DFT results

DFT-r2SCAN predicts that MgInAlO4 (R3m) (+2% [0001] uniaxial strain) has a lattice constant a of 3.262 Å, a lattice constant c of 25.61 Å, a density of 4.859 g/cm³, a mean distance to the nearest neighbour of 1.952 Å, a shortest distance from O to its first shell of neighbours of 1.878 Å and a longest distance from O to its first shell of neighbours of 2.184 Å.

DFT-r2SCAN gives Cd4SSeTe2 (P3m1) a formation energy of -0.65 eV/atom.

DFT-r2SCAN predicts that KAgTe (P-6m2) has a formation energy of -0.75 eV/atom.

DFT (LDA) gives Ir3Pt (R-3m) a calculated band gap of 0.00 eV.

DFT-HSE06 gives MoPt2Ni (P4/mmm) a volume of 13.9 Å³/atom.

r²SCAN+SOC predicts that MgHf2Ti (P4/mmm) has a formation energy of 0.05 eV/atom.

rVV10 gives GeP (R3m) a density of states within about 0.2 eV of the Fermi level of 0.071 states/eV per atom.

DFT-r2SCAN gives NiPd2O4 (Cmmm) a mean distance from Pd to its 6 nearest neighbours of 2.195 Å.

r²SCAN+rVV10 predicts that W2RuN (P-6m2) has a resistivity times mean free path, ρλ (in the basal plane) of 10.55 10⁻¹⁶ Ω m² and a resistivity times mean free path, ρλ (along c) of 11.81 10⁻¹⁶ Ω m².

DFT (LDA) gives Ti4CuGa (I422) a calculated band gap of 0.00 eV.

DFT-PBEsol predicts that Tl2BaPtO4 (I-4m2) (remark: without LO-TO splitting) has a highest zone-center phonon frequency of 611 cm-1.

HSE06+BSE gives Y2CN2O2 (P-3m1) ((0001) in-plane biaxial strain of -3%) a binding energy of the lowest direct exciton of 0.714 eV and a refractive index at 589 nm with excitons of 2.060.

PET-OMAD-S (machine-learned potential) gives CuHg2GaS4 (I-4) a shear modulus (Hill average) of 21.91 GPa, a Young's modulus (Hill average) of 59.48 GPa, an elastic constant C11 of 87.40 GPa, an elastic constant C12 of 62.17 GPa, an elastic constant C13 of 60.80 GPa and an elastic constant C33 of 82.49 GPa.

TM gives GaAlNP (R3m) ((0001) in-plane biaxial strain of -1%) a volume of 15.2 Å³/atom.

DFT-PBEsol gives LaPtIrP2 (I-4m2) a volume of 17.4 Å³/atom.

HSE06+BSE predicts that zircon-type ScPO4 (I41/amd) has a binding energy of the lowest direct exciton of 1.093 eV, an energy of the lowest bright exciton of 5.939 eV and a refractive index at 589 nm with excitons of 1.936.

DFT-PBEsol predicts that Mg2Zn4S3Te3 (P3m1) has a volume of 24.7 Å³/atom.

PET-OMat-S (machine-learned potential) gives TaNbGaB (Cm) a formation energy of -0.43 eV/atom.

MACE-MPA-0 (machine-learned potential) gives Mo2Pt3Ag3 (Amm2) a volume of 16.4 Å³/atom.

DFT-r2SCAN gives CsK2BiF6 (R3) (at a pressure of 3 GPa) a lowest optical phonon at the zone centre (negative if imaginary) of 68.25 cm⁻¹, a mean electronic relative permittivity of 2.303, a long-wavelength refractive index (mean over directions) of 1.518 and a birefringence (extraordinary less ordinary index) of -0.023.

DFT-PBEsol predicts that Heusler TiCo2Ge ((110) in-plane biaxial strain of +2%) has a net magnetic moment of 0.50 μB/atom. As measured, unstrained TiCo2Ge (L2_1, Fm-3m) has a saturation moment per atom of 0.485 μB.

DFT-PBEsol gives AgPF6 (Fm-3m) a volume of 16.7 Å³/atom.

DFT-r2SCAN predicts that B19 WIr (Pmma) (-2.25% biaxial strain in the (010) plane) has a density of states within about 0.2 eV of the Fermi level of 0.567 states/eV per atom, a mean Fermi velocity of 6.101 10⁵ m/s, an energy relative to the unstrained cell of 38.09 meV/atom and a mean in-plane stress, positive in tension of -18.88 GPa.

PET-OMat-S (machine-learned potential) predicts that EuOH (R-3m) ((0001) plane strained biaxially by -4.5%, remaining dimensions unchanged) (remark: without LO-TO splitting) has a highest zone-center phonon frequency of 972 cm-1.

DFT (LDA) gives Cs2SrMnBr6 (Fm-3m) a calculated band gap of 1.88 eV.

DFT (LDA) gives CsRb3H4Po4 (Imm2) a volume of 32.0 Å³/atom.

DFT (LDA) gives Se (R-3) a volume of 23.5 Å³/atom. When Se (R-3) is measured, the volume is 27.51 Å³/atom (diffraction).

r²SCAN+rVV10 gives HgTe (P42/mnm) (+0.5% biaxial strain in the (001) plane) an energy relative to the unstrained cell of 0.258 meV/atom and a mean in-plane stress, positive in tension of 0.237 GPa.

DFT-r2SCAN gives MgZrCo (Cmcm) (at 9 GPa) a longest distance from Mg to its first shell of neighbours of 2.518 Å and a change in volume of -9.208 %.

DFT-r2SCAN gives NaBaAs (P-6m2) a mean electron effective mass of 0.11 m_e.

vdW-DF2 gives HfInN2 (P4/mmm) a density of states within about 0.4 eV of the Fermi level of 0.314 states/eV per atom and an energy of mixing from HfN and InN in the Fm-3m structure of 147.6 meV/atom.

DFT-r2SCAN predicts that HfCuAl2 (P4/mmm) has a phonon-limited resistivity at 300 K of 11.5 μΩ cm.